DFT results

[DFT-LDA] Cu3AuCl4 [I4/mmm] (remark: doubtful): electronic DOS in a window of about ±0.2 eV centered on the Fermi energy = 0.203 states/eV per atom
[vdW-DF-cx] indium monofluoride (InF) [No. 221]: electronic DOS in a window of about ±0.2 eV centered on the Fermi energy = 0.040 states/eV per atom
[GGA-PBE] Sr₂TiBiO₆ [No. 123], with the lattice vectors of Sr₂TiNbO₆: electronic DOS in a window of about ±0.2 eV centered on the Fermi energy = 0.081 states/eV per atom
[r²SCAN] ZrHfGe₂Si₂ [No. 5], with the lattice vectors of ZrTiGe₂Si₂: electronic DOS in a window of about ±0.2 eV centered on the Fermi energy = 0.276 states/eV per atom
[r²SCAN] ReSeTe [No. 186]: electronic DOS in a window of about ±0.2 eV centered on the Fermi energy = 0.787 states/eV per atom
[WC] YInN₂ [No. 123] (remark: doubtful): electronic DOS in a window of about ±0.2 eV centered on the Fermi energy = 0.032 states/eV per atom
[r²SCAN] BaLaCo2O6 [P4/mmm], spins ferromagnetic: electronic DOS in a window of about ±0.2 eV centered on the Fermi energy = 0.524 states/eV per atom, spin polarisation near the Fermi level = -61.73 %
[DFT-LDA] TaMoN₂ [No. 187]: electronic DOS in a window of about ±0.2 eV centered on the Fermi energy = 0.459 states/eV per atom, average Fermi velocity = 4.723 10⁵ m/s
[GGA-PBEsol] Zr₅TaC₄ [No. 156], at a pressure of 4.5 GPa: electronic DOS in a window of about ±0.2 eV centered on the Fermi energy = 0.518 states/eV per atom
[GGA-PBEsol] CoMn3Te4 [P-3m1] (remark: not the ground state): electronic DOS in a window of about ±0.2 eV centered on the Fermi energy = 0.950 states/eV per atom, spin polarisation near the Fermi level = -34.16 %, largest single-site spin moment (m_max) = 3.320 μ_B
[GGA-PBE] Pb₂Si₂CGe₃ [No. 38], with the lattice vectors of Sn₂Si₂CGe₃: electronic DOS in a window of about ±0.2 eV centered on the Fermi energy = 0.325 states/eV per atom
[DFT-LDA] TiCo₂Al [No. 123], -1.5% uniaxial deformation along [001]: electronic DOS in a window of about ±0.2 eV centered on the Fermi energy = 0.811 states/eV per atom, average Fermi velocity = 2.645 10⁵ m/s, spin polarisation near the Fermi level = 0.23 %, largest single-site spin moment (m_max) = 0.149 μ_B, E_strained − E_unstrained = 1.780 meV/atom, applied uniaxial stress (σ > 0 for tension) = -3.126 GPa [experiment: unstrained TiCo2Al (Fm-3m): ordered moment = 0.35 μB (for Co)]